Calculated properties

Compound	Space group	Case	observed	Functional	Result
CaTiGeO5	C2/c, No. 15	substitutional phosphorus on the oxygen site (next to 1 Ge), 1 in 20	-	HISS	theoretical largest energy gap near the Fermi level 2.515 eV; theoretical ε(lowest unoccupied) − ε(highest occupied) 2.515 eV; net spin magnetization integrated over the cell 1 Bohr magnetons; largest local magnetic moment (spin contribution) 0.403 Bohr magnetons
CaV2O6 (calcium metavanadate)	C2/m, No. 12	-	-	DD-r²SCANH	theoretical largest energy gap near the Fermi level 5.730 eV; theoretical ε(lowest unoccupied) − ε(highest occupied) 5.730 eV
ε-indium sulfide	-	substitutional tellurium on the sulfur site, 1 in 24	undoped In2S3 (I41/amd): band gap = 2.12 eV (powder, optical characterisation)	HISS	theoretical largest energy gap near the Fermi level 1.644 eV; theoretical ε(lowest unoccupied) − ε(highest occupied) 1.644 eV
K4AuCuAs2	C2/m, No. 12	substitutional barium on the potassium site, 1 in 16	-	HSE06	theoretical largest energy gap near the Fermi level 1.590 eV; theoretical ε(lowest unoccupied) − ε(highest occupied) 0.000 eV
wurtzite zinc oxide	-	substitutional tantalum on the zinc site, 1 in 18	undoped ZnO (wurtzite, P63mc): band gap = 3.37 eV	HSE06	theoretical largest energy gap near the Fermi level 1.938 eV; theoretical ε(lowest unoccupied) − ε(highest occupied) 0.000 eV
ordered Ge0.5Si0.5O2	Pc, No. 7	neutral oxygen vacancy defect (site 4 of 4), 24-atom cell	-	PBEsol	theoretical largest energy gap near the Fermi level 4.149 eV; theoretical ε(lowest unoccupied) − ε(highest occupied) 4.149 eV
chalcopyrite cadmium germanium arsenide	-	substitutional platinum on the germanium site, 1 in 8	undoped CdGeAs2 (I-42d): band gap = 0.53 eV	HSE06	theoretical largest energy gap near the Fermi level 0.310 eV; theoretical ε(lowest unoccupied) − ε(highest occupied) 0.000 eV
Cd5B3O9Cl	Cm, No. 8	neutral oxygen vacancy defect (site 2 of 5), 36-atom cell	-	r2SCAN	theoretical largest energy gap near the Fermi level 2.207 eV; theoretical ε(lowest unoccupied) − ε(highest occupied) 2.207 eV